Computed values

When HgSnCO in R3m is calculated with DFT (PBE), the bulk modulus B_0 is 98 GPa. When Zn2SSe in P-4m2 is calculated with GW (G₀W₀@PBE), the calculated E_g (direct) is 2.429 eV. When NiCu5 in C2/m ((001) biaxial strain, ε = +1%) is calculated with DFT-LDA, the volume per atom is 10.9 Å^3/atom. When In4TeSe2S in P3m1 is calculated with PBEsol0, the calculated band-gap energy is 1.52 eV. When MgSn2CdS4 in Cmmm (4 GPa) is calculated with DFT (PBE), the DOS near E_F (about ±0.2 eV) is 0.152 states/eV per atom. We ran DFT (PBE) on CuPt-type InAlP2 and found that its static dielectric constant ε_0 is 12.1. When Sr2ScTaO6 in C2/c (+1.5% biaxial strain in the (001) plane) is calculated with DFT (PBE), the calculated E_g (direct) is 3.487 eV. When EuCr4Al8 in I4/mmm is calculated with PBE+U, the magnetization M is 0.30 μB/atom. We ran DFT (PBEsol) on SnGeCO in P3m1 and found that its formation energy from the elements is 0.10 eV atom⁻¹. When WTiO4 in Cmmm (+1.5% strain applied along the [100] axis) is calculated with DFT (PBE), the DOS near E_F (about ±0.2 eV) is 0.635 states/eV per atom, the strain energy is 3.574 meV per atom and the uniaxial stress (tension positive) is 7.028 GPa. When In2SeS in P-6m2 ((0001) biaxial strain, ε = +2%) is calculated with PBE+D3(BJ), the strain perpendicular to the (0001) plane is -1.452 %. We ran DFT (PBE) on rock-salt indium mononitride and found that its volume per atom is 13.0 Å^3/atom. Experiment gives InN (P63mc) a volume of 15.39 Å³/atom (diffraction).